Computed values

crystal, space group, system, functional, result, observed
MnSn2, "I4/mcm, tetragonal", -, DFT-r2SCAN, lattice parameter along the a axis 6.751 Å; lattice constant c 5.655 Å; calculated density 7.534 g/cc; average nearest-neighbor distance 2.871 Å; min. Sn–1NN distance 2.892 Å; maximum first-shell Sn–neighbour separation r_max 3.594 Å, "a = 6.66, c = 5.44 Å (CuAl2 type, X-ray diffraction)"
Al3GaBP5, "Cm, monoclinic", uniaxial strain ε = -2% along [001], DFT-HSE06, lattice parameter along the a axis 19.57 Å; b 3.729 Å; lattice constant c 5.202 Å; calculated density 2.870 g/cc; average nearest-neighbor distance 2.206 Å; min. B–1NN distance 1.979 Å, -
AgInSeTe, "R3m, rhombohedral", (0001) in-plane biaxial strain of -1.2%, DFT-r2SCAN, lattice parameter along the a axis 4.429 Å; lattice constant c 21.85 Å; calculated density 5.762 g/cc; average nearest-neighbor distance 2.706 Å; min. Te–1NN distance 2.685 Å; maximum first-shell Te–neighbour separation r_max 2.735 Å, -
Cu2InGa4, "C2/m, monoclinic", (100) in-plane biaxial strain of +1.5%, DFT-r2SCAN, lattice parameter along the a axis 8.145 Å; b 5.183 Å; lattice constant c 6.221 Å; calculated density 7.048 g/cc; average nearest-neighbor distance 2.540 Å; min. Ga–1NN distance 2.479 Å, -
SrPb2SnTe3S, "Pm, monoclinic", -, DFT-HSE06, lattice parameter along the a axis 7.909 Å; b 4.487 Å; lattice constant c 7.925 Å; calculated density 6.412 g/cc; average nearest-neighbor distance 3.022 Å; β angle of the conventional unit cell 107.5 °, -
Cu4Zn5, "I4/mmm, tetragonal", (001) in-plane biaxial strain of +2%, DFT-r2SCAN, lattice parameter along the a axis 8.310 Å; lattice constant c 3.332 Å; calculated density 8.388 g/cc; average nearest-neighbor distance 2.546 Å; min. Zn–1NN distance 2.542 Å; maximum first-shell Zn–neighbour separation r_max 2.880 Å, -
Zr5Ga2C3, R-3m, -, DFT-r2SCAN, lattice parameter along the a axis 3.340 Å; lattice constant c 50.47 Å; calculated density 6.454 g/cc; average nearest-neighbor distance 2.430 Å, -
ordered Ga1.5Al1.5N2P, "P3m1, trigonal", -, DFT-r2SCAN, lattice parameter along the a axis 3.352 Å; lattice constant c 16.71 Å; calculated density 4.166 g/cc; average nearest-neighbor distance 2.006 Å; min. Ga–1NN distance 1.976 Å; maximum first-shell Ga–neighbour separation r_max 2.209 Å, -
ZrTaSe2Te2, "P-3m1, trigonal", -, r²SCAN+D3(BJ), lattice parameter along the a axis 3.735 Å; lattice constant c 12.98 Å; calculated density 7.256 g/cc; average nearest-neighbor distance 2.739 Å; min. Ta–1NN distance 2.796 Å; maximum first-shell Ta–neighbour separation r_max 2.796 Å, -
SnHgZn2S4, "I-42m, tetragonal", -, DFT-HSE06, lattice parameter along the a axis 5.703 Å; lattice constant c 12.02 Å; calculated density 4.913 g/cc; average nearest-neighbor distance 2.453 Å; min. Zn–1NN distance 2.382 Å; maximum first-shell Zn–neighbour separation r_max 2.382 Å, -
thortveitite-type In2Si2O7, -, uniaxial strain ε = +1.6% along [001], DFT-HSE06, lattice parameter along the a axis 6.613 Å; b 8.596 Å; lattice constant c 4.793 Å; calculated density 4.977 g/cc; average nearest-neighbor distance 1.716 Å; min. Si–1NN distance 1.612 Å, "In2Si2O7 (C2/m): a = 6.626, b = 8.604, c = 4.707 Å (single crystal, 300 K, single-crystal X-ray diffraction, on the paper's own axes); unstrained In2Si2O7 (C2/m): density 5112 kg/m³"
HfSn3O8, "P2, monoclinic", pressurized to 6 GPa, DFT-r2SCAN, lattice parameter along the a axis 4.764 Å; b 5.664 Å; lattice constant c 5.179 Å; calculated density 7.874 g/cc; average nearest-neighbor distance 2.015 Å; min. Sn–1NN distance 2.005 Å, -
Sb2STe2, "P2/m, monoclinic", uniaxial strain ε = +1% along [010], HSE06+D3, lattice parameter along the a axis 7.089 Å; b 4.167 Å; lattice constant c 10.33 Å; calculated density 5.880 g/cc; average nearest-neighbor distance 2.796 Å; min. Sb–1NN distance 2.608 Å, -
BaZrN2, "R-3m, rhombohedral", (10-10) in-plane biaxial strain of -1.6%, DFT-r2SCAN, lattice parameter along the a axis 3.426 Å; lattice constant c 18.61 Å; calculated density 6.844 g/cc; average nearest-neighbor distance 2.391 Å; min. N–1NN distance 2.267 Å; maximum first-shell N–neighbour separation r_max 2.304 Å, -
Pd3Au3In2, Pmmm, -, DFT-r2SCAN, lattice parameter along the a axis 4.126 Å; b 4.137 Å; lattice constant c 8.007 Å; calculated density 13.85 g/cc; average nearest-neighbor distance 2.850 Å; min. Pd–1NN distance 2.823 Å, -
Ca2In, "Pnma, orthorhombic", -, DFT-r2SCAN, lattice parameter along the a axis 7.250 Å; b 5.369 Å; lattice constant c 9.935 Å; calculated density 3.349 g/cc; average nearest-neighbor distance 3.278 Å, "a = 7.275, b = 5.371, c = 9.99 Å (diffraction, on the paper's own axes)"
2H-WTe2, -, -, r²SCAN+rVV10, lattice parameter along the a axis 3.545 Å; lattice constant c 14.24 Å; calculated density 9.407 g/cc; average nearest-neighbor distance 2.726 Å; min. W–1NN distance 2.726 Å; maximum first-shell W–neighbour separation r_max 2.726 Å, WTe2 (Pmn21): density 9.4 g/cm³
C3H9ClSn, "P21/m, monoclinic", -, HSE06+D3, lattice parameter along the a axis 6.251 Å; b 7.868 Å; lattice constant c 6.893 Å; calculated density 1.952 g/cc; average nearest-neighbor distance 1.258 Å; β angle of the conventional unit cell 90.57 °, -
Mg2SiGeO6, P1, -0.75% uniaxial strain along [001], DFT-r2SCAN, lattice parameter along the a axis 2.886 Å; b 5.795 Å; lattice constant c 6.684 Å; calculated density 3.808 g/cc; average nearest-neighbor distance 1.769 Å; min. Mg–1NN distance 1.823 Å, -
In4ZrTe4, "P-1, triclinic", uniaxial strain ε = +2% along [001], DFT-PBEsol, lattice parameter along the a axis 4.220 Å; b 7.206 Å; lattice constant c 9.613 Å; calculated density 6.467 g/cc; average nearest-neighbor distance 2.995 Å; min. In–1NN distance 3.097 Å, -
Cd3ZnS3Te, P3m1, at 1 GPa, DFT-HSE06, lattice parameter along the a axis 4.161 Å; lattice constant c 13.78 Å; calculated density 5.034 g/cc; average nearest-neighbor distance 2.502 Å; min. Cd–1NN distance 2.517 Å; maximum first-shell Cd–neighbour separation r_max 2.801 Å, -
Ge2STe, R3m, -0.75% biaxial strain in the (0001) plane, DFT-PBEsol, lattice parameter along the a axis 3.940 Å; lattice constant c 19.86 Å; calculated density 5.690 g/cc; average nearest-neighbor distance 2.694 Å; min. Te–1NN distance 2.799 Å; maximum first-shell Te–neighbour separation r_max 3.047 Å, -
Pb3Sn2HgS6, "C2/m, monoclinic", -, DFT-PBEsol, lattice parameter along the a axis 17.69 Å; b 4.131 Å; lattice constant c 8.233 Å; calculated density 7.148 g/cc; average nearest-neighbor distance 2.766 Å; β angle of the conventional unit cell 104.8 °, -
C9H11NO3, "P1, triclinic", -, HSE06+D3, lattice parameter along the a axis 4.738 Å; b 6.517 Å; calculated density 1.386 g/cc; average nearest-neighbor distance 1.125 Å, "a = 4.801, b = 6.552, c = 7.505 Å (single crystal, 173 K, single-crystal X-ray diffraction, on the paper's own axes)"